DFT results

Crystal  Space group  System  Theory  Remark  Result  measured
Y5Rh2Pt  Fmmm  neutral antisite Y on the Rh sublattice, 32-atom cell  r²SCAN  -  mean radial shift ⟨Δr⟩ of the defect's first neighbours (negative if inward) 0.172 Å; largest atomic shift in the host crystal 0.247 Å  -
rutile-type SiO2  -  Zn at the Si position, 1 in 8  PBEsol  -  calculated largest gap near E_F 5.124 eV; calculated occupied-unoccupied gap 0.000 eV  undoped SiO2 (P42/mnm): optical gap 8.75 eV (single crystal, 290 K, optical absorption threshold)
Mo2Sb3(100) surface  C2/m  11.8 Å film  PBEsol  -  DOS near E_F (about ±0.2 eV) 0.545 states/eV per atom  -
Ru5Rh  R32  neutral C in an interstitial position, 24-atom cell  r²SCAN  -  DOS near E_F (about ±0.4 eV) 0.852 states/eV per atom  -
PbSn3S4  Pm  Cl substituting for S (site 3 of 4), 1 in 16  HSE06  -  calculated largest gap near E_F 0.788 eV; calculated occupied-unoccupied gap 0.000 eV  -
Sc2ZrCo3  P4/mmm  Hf at the Sc position, 1 in 8  PBEsol  -  DOS near E_F (about ±0.4 eV) 0.723 states/eV per atom; spin polarization ratio near the Fermi energy 6.58 %; total spin magnetic moment of the cell 3.977 μ_B; highest spin moment of any atom 0.564 μ_B  -
Zr2TaMoC4  R3m  (11-20) surface, 4.8 Å film  r²SCAN+SOC  -  calculated energy band gap 0.00 eV  -
PdPb2  -  (100)-oriented slab, about 14 Å thick  LDA  -  work function 4.09 eV  -
U2Co2Sn(100) surface  P4/mbm  7.2 Å film  optPBE-vdW  -  work function 3.35 eV  -
BaAg2VS4  I222  -  HSE06  -  highest spin moment of any atom 0.996 μ_B  -
Rh5Ni  -  (110) film, about 8 Å thick ({100} on the underlying cubic axes)  r²SCAN  -  work function 5.09 eV  -
Cu2MnGaSe4  I-42m  neutral Ga-on-Cu antisite, 32-atom cell  r²SCAN+rVV10  -  DOS near E_F (about ±0.4 eV) 0.298 states/eV per atom; spin polarization ratio near the Fermi energy 55.81 %; total spin magnetic moment of the cell 18 μ_B; highest spin moment of any atom 4.306 μ_B  -
PdNiSn  P-62m  -  MACE-MPA-0 (machine-learned potential)  -  bulk modulus K 140 GPa  -
CsLiTeCl6  P312  -  SevenNet-0 (machine-learned potential)  without LO-TO splitting  highest Γ-point phonon frequency 267 cm^-1  -
inverse perovskite Ca3SnO  -  C at the O position, 1 in 8  TM  doubtful: it includes the strain energy of another functional's geometry  substitution energy E_sub 7.54 eV  -
SrAuZn2Sn  I4mm  -  PBEsol  -  bulk modulus K 66 GPa  -
RhPt3In  Cmcm  -  MACE-MPA-0 (machine-learned potential)  -  E_f -0.23 eV/atom  -
Cu2HgSnS4  I-42m  Ge at the Sn position, 1 in 4  MACE-MPA-0 (machine-learned potential)  -  substitution energy E_sub 0.12 eV  -
L12 FePd3  Pm-3m  Cd at the Fe position, 1 in 8  HSE06  -  DOS near E_F (about ±0.4 eV) 0.405 states/eV per atom; spin polarization ratio near the Fermi energy -31.61 %; total spin magnetic moment of the cell 33.12 μ_B; highest spin moment of any atom 3.852 μ_B  -
Po  R-3m  (10-10) surface, 12.4 Å film  r²SCAN  -  calculated energy band gap 0.00 eV  bulk Po (β, simple rhombohedral, R-3m): band gap 0 eV (metallic, no gap)
GeBi4Te7  P-3m1  -  r²SCAN+rVV10  -  lattice constant a 4.360 Å; lattice parameter c 24.41 Å  a = 4.352 Å (hexagonal)
MnIr3  I4/mmm  neutral B in an interstitial position, 32-atom cell  HSE06  -  total spin magnetic moment of the cell 0.937 μ_B; highest spin moment of any atom 4.027 μ_B  -
RuRhAl12  Amm2  neutral vacancy on the Rh sublattice, 56-atom cell  PBEsol  -  DOS near E_F (about ±0.4 eV) 0.341 states/eV per atom  -
FeBiO4  Cmmm  -  HSE12  -  highest spin moment of any atom 4.270 μ_B  -